Calculated properties

[PBEsol+D3] trigonal Sn4S3Se5 in P3m1: calculated maximum bandgap in the neighbourhood of the Fermi energy = 0.652 eV, calculated occupied-unoccupied gap = 0.652 eV
[HISS] Cd2Zn3SSe4 in R3m, Mg substituting for Cd (next to 3 S and 1 Se), 1 in 8: calculated maximum bandgap in the neighbourhood of the Fermi energy = 2.344 eV, calculated occupied-unoccupied gap = 2.344 eV
[PBEsol] chalcopyrite ZnSiP2: calculated maximum bandgap in the neighbourhood of the Fermi energy = 1.148 eV, calculated occupied-unoccupied gap = 1.148 eV [observed: band gap = 2.13 eV (77 K, pseudodirect or indirect, weak, E perpendicular to c, possibly defect-related, absorption)]
[SCAN+rVV10] wolframite-type GaTaO4, Gd dopant on a Ta site, on 1 of 4 sublattice sites: calculated maximum bandgap in the neighbourhood of the Fermi energy = 3.729 eV, calculated occupied-unoccupied gap = 0.000 eV [observed: undoped GaTaO4 (P2/c): band gap = 4.61 eV (powder, diffuse reflectance)]
[HSE06] tetragonal Cs2Ag2TiS4 in P42/mcm, Nb dopant on a Ti site, on 1 of 4 sublattice sites: calculated maximum bandgap in the neighbourhood of the Fermi energy = 1.518 eV, calculated occupied-unoccupied gap = 0.821 eV, total spin magnetic moment of the cell = 1 μB, largest atomic spin magnetic moment = 0.621 μB [observed: undoped Cs2Ag2TiS4 (P42/mcm): band gap = 2.44 eV (optical absorption)]
[HSE06] Ba2AuInO4 in P4/mmm: calculated maximum bandgap in the neighbourhood of the Fermi energy = 2.783 eV, calculated occupied-unoccupied gap = 2.783 eV
[HSE12] monazite-type CaSO4, vanadium dopant on a S site, on 1 of 4 sublattice sites (remark: doubtful): calculated maximum bandgap in the neighbourhood of the Fermi energy = 3.052 eV
[DSH] rock-salt PbSe in Fm-3m, Ru substituting for Pb, 1 in 16 (remark: doubtful): calculated maximum bandgap in the neighbourhood of the Fermi energy = 0.394 eV [observed: undoped PbSe (Fm-3m): band gap = 0.27 eV (powder, diffuse reflectance)]
[DD-RSH-CAM+SOC] tetragonal InAl3Sb4 in I-42m, As dopant on a Sb site, As doping level: 6.25%: calculated maximum bandgap in the neighbourhood of the Fermi energy = 1.235 eV, calculated occupied-unoccupied gap = 1.235 eV
[HSE06] ilmenite-type ZnSiO3, Ge dopant on a Si site, Ge doping level: 25%: calculated maximum bandgap in the neighbourhood of the Fermi energy = 5.533 eV, calculated occupied-unoccupied gap = 5.533 eV
[LDA] wurtz-kesterite Li2ZnSnSe4, Pb dopant on a Li site (site 1 of 2), on 1 of 8 sublattice sites: calculated maximum bandgap in the neighbourhood of the Fermi energy = 0.994 eV, calculated occupied-unoccupied gap = 0.000 eV [observed: undoped Li2ZnSnSe4 (Pc): band gap = 2.0 eV (powder, diffuse reflectance)]
[HSE06] trigonal BaTlO6I in P312, N dopant on an O site, on 1 of 18 sublattice sites: calculated maximum bandgap in the neighbourhood of the Fermi energy = 2.554 eV, calculated occupied-unoccupied gap = 2.554 eV, total spin magnetic moment of the cell = 1 μB, largest atomic spin magnetic moment = 0.776 μB
[HSE06] monoclinic In2GaP2As in Cm, neutral As on the In site (next to 1 As and 3 P), 36-atom simulation cell: calculated maximum bandgap in the neighbourhood of the Fermi energy = 0.635 eV, calculated occupied-unoccupied gap = 0.635 eV
[r2SCAN+rVV10] K2NaYI6 in R3, Br substituting for I (site 2 of 2), 1 in 18: calculated maximum bandgap in the neighbourhood of the Fermi energy = 3.910 eV, calculated occupied-unoccupied gap = 3.910 eV
[HSE06] Mg3CdZn2O6 in Pmm2, Cu substituting for Zn (site 1 of 2), 1 in 8: calculated maximum bandgap in the neighbourhood of the Fermi energy = 2.406 eV, calculated occupied-unoccupied gap = 2.406 eV, total spin magnetic moment of the cell = 1 μB, largest atomic spin magnetic moment = 0.782 μB
[HSE06] rhombohedral CsReF6 in R-3: calculated maximum bandgap in the neighbourhood of the Fermi energy = 3.344 eV, calculated occupied-unoccupied gap = 1.881 eV, largest atomic spin magnetic moment = 1.719 μB
[GW (G0W0@r2SCAN)] trigonal In2Ga2SSe3 in P3m1: calculated maximum bandgap in the neighbourhood of the Fermi energy = 1.746 eV, calculated occupied-unoccupied gap = 1.746 eV
[HSE06] tetragonal Ag2ZnSiTe4 in I-42m, neutral Te-site vacancy, 32-atom simulation cell: calculated maximum bandgap in the neighbourhood of the Fermi energy = 0.814 eV, calculated occupied-unoccupied gap = 0.814 eV
[r2SCAN0] hexagonal Cd3SSe2 in P63mc, neutral native Cd interstitial, 48-atom simulation cell (remark: doubtful: the run may have ended in a false, metastable or unconverged electronic or spin state): calculated maximum bandgap in the neighbourhood of the Fermi energy = 0.536 eV, calculated occupied-unoccupied gap = 0.000 eV, total spin magnetic moment of the cell = 0.500 μB, largest atomic spin magnetic moment = 0.130 μB
[HSE06] Mg2SiO4 in Fd-3m, Cu substituting for Si, 1 in 8: calculated maximum bandgap in the neighbourhood of the Fermi energy = 4.892 eV, calculated occupied-unoccupied gap = 1.758 eV, total spin magnetic moment of the cell = 3 μB, largest atomic spin magnetic moment = 1.156 μB [observed: undoped Mg2SiO4 (forsterite, Pnma): band gap = 8.7 eV (300 K, normal-incidence specular reflectance)]
[HSE06] rhombohedral GeSb2Te4 in R3m, Y dopant on a Sb site (site 1 of 2), on 1 of 8 sublattice sites: calculated maximum bandgap in the neighbourhood of the Fermi energy = 0.501 eV, calculated occupied-unoccupied gap = 0.501 eV
[HSE06] SrTiP2O8 in C2/c, Ge substituting for P, 1 in 8: calculated maximum bandgap in the neighbourhood of the Fermi energy = 2.386 eV, calculated occupied-unoccupied gap = 2.151 eV, total spin magnetic moment of the cell = 1 μB, largest atomic spin magnetic moment = 0.782 μB [observed: undoped SrTiP2O8 (phase not stated): optical gap = 3.6 eV (UV absorption edge, UV-Vis absorption)]
[LDA] monoclinic Cd2Zn2Se3Te in Cm: calculated maximum bandgap in the neighbourhood of the Fermi energy = 0.399 eV, calculated occupied-unoccupied gap = 0.399 eV
[HSE06] Mg3N2 in Ia-3, Ge substituting for N (site 2 of 2), 1 in 16 (remark: doubtful): calculated maximum bandgap in the neighbourhood of the Fermi energy = 0.899 eV [observed: undoped Mg3N2 (anti-bixbyite, Ia-3): band gap = 2.8 eV]